Formula, Symmetry, Case, Method, Remark, Result, experiment
N3 Ti2 Zr1, Immm, "(010) face, 8.7 Å thick layer", PET-OMat-S (machine-learned potential), -, surface energy per unit area 1.10 J m⁻², -
Ag1 Cu1, P3m1, "(11-20) face, 6.9 Å thick layer", DFT-r2SCAN, doubtful: it includes the strain energy of another functional's geometry, surface energy per unit area 1.12 J m⁻², -
NbSiC2, P63mc, "N substituting for C (next to 3 Nb and 1 Si), 1 in 16", r²SCAN+D3(BJ)-ATM, -, density of states N(E) averaged over approximately EF ± 0.4 eV 0.358 states/eV per atom, -
rock-salt LiCl, -, -, DFT-PBE, -, conduction-band effective mass 0.47 m_e, -
Al3 As4 Ga3 P2, P3m1, "Si_Ga defect (site 1 of 3), sublattice concentration 1/9", DFT-PBE, -, computed HOMO-LUMO energy gap ΔEHL 0.000 eV, -
Au2 Ge2 Mg1 Ti1, R3m, -, PET-OMAD-S (machine-learned potential), -, heat of formation -0.35 eV/atom, -
Mo2S3Se, P21/m, -, r²SCAN+D3(BJ), -, a 5.541 Å; cell length b 3.201 Å; lattice constant c 12.55 Å; β angle of the conventional unit cell 90.46 deg, -
Mo1 S4 W1, Cm, "2D sheet, layer number N = 1", HSE06@PBE, -, computed lowest direct bandgap 2.372 eV, "bulk Mo0.5W0.5S2 (alloy, 2H, P63/mmc): smallest direct gap 1.94 eV (80 K, reflectance spectroscopy)"
Cu5 Zr1, F-43m, "v_Zr^{0} defect, 24-atom supercell", DFT-PBEsol, -, density of states N(E) averaged over approximately EF ± 0.4 eV 0.467 states/eV per atom, -
Ge1 Se2 Sn1, Pmc2_1, "2D sheet, 2 monolayers", DFT (LDA), -, hole effective mass mh* harmonically averaged over directions 0.237 m_e, -
Li3 Sb1, P6_3/mmc, "(11-20) face, 9.1 Å thick layer", HSE06@PBE, -, computed band gap Eg 1.22 eV, "Li3 Sb1 (hexagonal, P63/mmc): band gap 1.0 eV (n-type)"
Al2 C3 Nb1 Ti4, R3m, "vanadium substitutional on titanium (site 3 of 4), dopant: V, 25%", DFT-r2SCAN, -, density of states N(E) averaged over approximately EF ± 0.4 eV 0.385 states/eV per atom, -
MnZnOTe, P3m1, "(11-20) surface, 3.9 Å film", LDA+U, -, ionisation energy 5.18 eV, -
LiSbSe2, P21/m, -, PW91, -, average volume per atom 24.6 Å^3/atom, -
As1 Ga4 P1 Sb2, Cm, -, rSCAN, -, computed lowest direct bandgap 0.630 eV, -
Co1 F4 Na1, Cmmm, -, DFT-PBEsol, -, heat of formation -2.12 eV/atom, -
Al1 In1 N2, P3m1, "(11-20) face, 5.0 Å thick layer", DFT-PBEsol, -, computed lowest direct bandgap 0.715 eV, "Al0.5In0.5N (alloy, wurtzite, P63mc): optical gap 2.56 eV (film, sputtered on sapphire, degenerate n-type 10^20-10^21 cm-3, Burstein-Moss shifted)"
Pd1 Pt1 Te2, C2/m, -, DFT-PBE, -, a 13.71 Å; cell length b 4.034 Å; lattice constant c 6.968 Å; density 9.739 g/cm3; average nearest-neighbor distance 2.622 Å; β angle of the conventional unit cell 99.84 deg, -
O4 Ta1 Y1, P2_1, "(100) face, 5.1 Å thick layer", HSE06@PBE, -, computed band gap Eg 4.72 eV, bulk O4 Ta1 Y1 (phase not stated): optical gap 5.1 eV (absorbance spectrum)
BAs, -, "Ge substituting for B in a sheet, 1 in 16", DFT-PBEsol, doubtful, electron affinity χ 4.90 eV, -
B33 ZrNi, Cmcm, "(001) face, 10.0 Å thick layer", DFT-PBEsol, -, work function Φ 3.99 eV, -
Bi1 Ga1 In2 O6, R3, -, GW (G₀W₀@PBEsol), -, computed band gap Eg 2.52 eV, -
CuAu-type InGaAs2, -, "v_In^{0} defect, 32-atom supercell, elemental reference states", DFT-PBEsol, doubtful, E_f 3.12 eV, -
rutile MgF2, -, "(100) face, 11.6 Å thick layer", HSE06@PBE, -, computed lowest direct bandgap 8.887 eV, bulk MgF2 (P42/mnm): optical gap 11.8 eV (single crystal)
HfFe2, Fd-3m, -, DFT-PBE, -, density of states N(E) averaged over approximately EF ± 0.4 eV 0.857 states/eV per atom; spin polarisation in the vicinity of the Fermi level -9.52 %; highest spin moment of any atom 1.775 Bohr magnetons, -
Bi5 Ga6 Sb1, Pmm2, "v_Ga^{0} defect (site 4 of 4), 24-atom supercell, elemental reference states", DFT (LDA), doubtful: it includes the strain energy of another functional's geometry, E_f 1.24 eV, -
Cd1 Se1 Te1 Zn1, P3m1, -, HSE06@PBE, -, computed band gap Eg 1.38 eV, -
Al2 In2 O1 S5, C2, "(100) face, 13.6 Å thick layer", DFT-r2SCAN, -, surface energy per unit area 0.53 J m⁻², -
C1 N2 Ta3, R32, "Bi_Ta defect, sublattice concentration 1/12", DFT (LDA), doubtful: it includes the strain energy of another functional's geometry, ΔE_sub 6.14 eV, -
S1 Se1 Zr1, P3m1, -, PET-OMAD-S+D3(BJ) (machine-learned potential), -, heat of formation -1.51 eV/atom, -
Bi1 Sb1 Se1 Te2, R3m, "2D sheet, 2 monolayers", PBE+D3(BJ), -, computed band gap Eg 0.42 eV, -
Ir1 O3 Sr1, Cmcm, "v_O^{0} defect (4-fold site), 30-atom supercell", RPBE, -, density of states N(E) averaged over approximately EF ± 0.4 eV 0.508 states/eV per atom, -